DFT results

With LDA, we obtain for KSnF3 [No. 221] a hole eff. mass (directional harmonic avg.) of 0.209 m_e.

With PBEsol, we obtain for Li2SrNb2O7 [No. 139] ((001) in-plane biaxial strain of +1.5%) a lattice strain Δd/d_0 of the (001) planes of -1.995 %.

Calculations on tetragonal perovskite KNbO3 with r2SCAN+D3(BJ)-ATM yield an average volume per atom of 12.9 Å³/atom. When KNbO3 (P4mm) is measured, the volume is 12.98 Å³/atom (diffraction).

Calculations on Ga2AlN3 [No. 119] with PET-OMAD-S+D3(BJ) (machine-learned potential) yield a c44 of 147.8 GPa, a polycrystalline Poisson's ratio ν (Hill average) of 0.272, a Vickers hardness (empirical model) of 15.69 GPa, a polycrystalline longitudinal sound velocity of 7.910 km s⁻¹, an aggregate shear-wave velocity V_S of 4.428 km s⁻¹ and an elastic Debye temperature θ_D of 662.1 K.

Calculations on CdCl2 [No. 166] with PET-OMat-S+D3(BJ) (machine-learned potential) yield a min. optical phonon freq. at Γ (imag. as negative) of 123.6 cm⁻¹.

Calculations on PtCo3SnS2 [No. 166] with PET-OMat-S (machine-learned potential) yield a min. optical phonon freq. at Γ (imag. as negative) of -48.72 cm⁻¹.

With LDA, we obtain for ordered AlSe0.5S0.5 [No. 160] an average volume per atom of 22.3 Å³/atom.

With PBEsol, we obtain for RbScFeN2 [No. 115] (remark: not the ground state) a mean density of states in a window of roughly ±0.2 eV centred on E_F of 0.665 states/eV per atom, a spin polarization near E_F of -64.92 % and a maximum atom-resolved spin moment of 2.130 μ_B.

Calculations on InAlO3 [No. 161] with r2SCAN yield an average volume per atom of 10.2 Å³/atom.

With SevenNet-l3i5 (machine-learned potential), we obtain for NaCl-type ScP (remark: without LO-TO splitting) a top zone-centre optical mode of 279 cm⁻¹.

Calculations on TiMoN2 [No. 194] with PET-OMAD-S (machine-learned potential) yield a ΔE_f of -1.16 eV/atom.

Calculations on Ag4CuInSn2 [No. 6] ((010) in-plane biaxial strain of -1%) with PBE yield an average volume per atom of 20.0 Å³/atom.

Calculations on In2Ga8As5Sb5 [No. 8] ((001) in-plane biaxial strain of -2%) with PET-OMat-S (machine-learned potential) yield an average volume per atom of 27.3 Å³/atom.

With MACE-MPA-0 (machine-learned potential), we obtain for ordered In0.5Al0.5Sb [No. 115] a ΔE_f of -0.14 eV/atom.

With r2SCAN, we obtain for TiTaVSi6 [No. 3] ((100) in-plane biaxial strain of +1%) a longest Si bond length in the first coordination shell of 3.261 Å and a lattice strain Δd/d_0 of the (100) planes of -0.301 %.

Calculations on ordered InSe0.75S0.25 [No. 156] with PBE+D3(BJ) yield an average volume per atom of 28.5 Å³/atom.

Calculations on CdIn2Se4 [P-42m] (-3.6% uniaxial strain along [100]) with PBEsol (remark: doubtful) yield a ⟨ε_∞⟩ of 8.170 and a long-wavelength refractive index n_∞ averaged over polarisation directions of 2.858.

Calculations on Si2GeO6 [C2] (-1% uniaxial strain along [010]) with rigid-ion Morse (force field) yield an average volume per atom of 13.6 Å³/atom.

With HSE06@PBE, we obtain for alpha-LiSiNO (uniaxially strained by -2.4% along [010]) a computed band gap of 6.99 eV.

Calculations on WZrSb2Cl2 [No. 187] with PET-OMat-S (machine-learned potential) (remark: doubtful: it includes the strain energy of another functional's geometry) yield a ΔE_f of -0.69 eV/atom.

Calculations on NiPt [P2] (+0.8% uniaxial strain along [001]) with MEAM (force field) yield an average volume per atom of 13.1 Å³/atom.

With HSE06@PBE, we obtain for ordered Ga0.75Al0.25N [No. 156] (uniaxial [0001] strain of +2%, laterally clamped) a computed direct gap E_g,dir of 3.150 eV. Measurements on Ga0.75Al0.25N (alloy, P63mc) find a band gap of 3.95 eV (film, 106 nm, 300 K, spectroscopic ellipsometry).

Calculations on Al7As4Sb3 [R3m] (+0.5% biaxial strain in the (0001) plane) with LDA yield an average volume per atom of 25.0 Å³/atom.

Calculations on Rb2PbSeSO6 [R-3m] with SevenNet-0 (machine-learned potential) (remark: without LO-TO splitting) yield a top zone-centre optical mode of 862 cm⁻¹.

Calculations on NiAs-type MoN (strained +4.5% in shear between [1-100] and [11-20]) with PBE yield a computed band gap of 0.00 eV. Experimentally, unstrained MoN (phase not stated) has a band gap of 0 eV (a metal, no gap).

With SevenNet-l3i5 (machine-learned potential), we obtain for KNaMnF4 [No. 107] an average volume per atom of 16.3 Å³/atom.

Calculations on NaLiNb2O6 [No. 146] ((0001) in-plane biaxial strain of +3.6%) with PBEsol yield an average volume per atom of 12.0 Å³/atom.

With PBEsol, we obtain for WMoO6 [Imma] (+5.4% shear strain between [010] and [001]) a strain energy per atom of 6.791 meV per atom and a shear stress component of 2.914 GPa.

Calculations on B2 CoHf [No. 221] with PBEsol (remark: not the ground state) yield a density ρ of 13.10 g/cc, a mean nearest-neighbour (NN) spacing of 2.694 Å, a lattice constant a of 3.111 Å and a mean bond length between the Hf site and its 8 nearest neighbours of 2.694 Å. Experimentally, it has a = 3.165 Å (primitive cubic, powder, mechanically alloyed).

Calculations on zinc-blende AlP [No. 216] with HSE06 yield a computed band gap of 2.43 eV. When it is measured, the band gap is 2.45 eV (300 K, indirect).

With MEAM (force field), we obtain for Mn2Fe2CoNi3 [No. 99] ((001) in-plane biaxial strain of +1.5%) an average volume per atom of 11.7 Å³/atom.

Calculations on Cs2Ni3CrF12 [No. 166] with r2SCAN yield a net magnetic moment μ of 0.44 μ_B/atom.